CHGNet 0.3.0 (machine-learned potential) gives wurtzite zinc sulphide a volume of 20 Å³ per atom. In experiments on it, the volume is 19.81 Å³/atom (diffraction).
MACE-MPA-0 (machine-learned potential) gives TaNbFe4Al2 (R-3m, #166) an energy of formation of -0.4 eV per atom.
PBE predicts that PdPt2S3 (Cmc21, #36) has an energy of formation of -0.2 eV per atom.
MACE-MPA-0 (machine-learned potential) predicts that Bi3Te2O (P-3m1) (remark: doubtful: it includes the strain energy of another functional's geometry) has an energy of formation of -0.4 eV per atom.
HSE06 predicts that cubic BTO ((110) in-plane biaxial strain of +3%) has a computed smallest direct gap of 2.798 eV. As measured, unstrained BaTiO3 (Pm-3m) has a band gap of 3.41 eV (thermal gap from high-temperature equilibrium conductivity (above 600 C), conductivity minimum vs PO2).
PBEsol gives Ni6SiTe2 (I4mm, #107) a density of states within about 0.2 eV of the Fermi level of 0.582 states/eV per atom.
PBEsol predicts that a sheet of rhodium dioxide (RhO2) (strained +2% along both in-plane axes) has a work function of 6.9 eV.
LAK predicts that Ruddlesden–Popper Sr3Ti2O7 has a mean electron mass of 0.69 electron masses.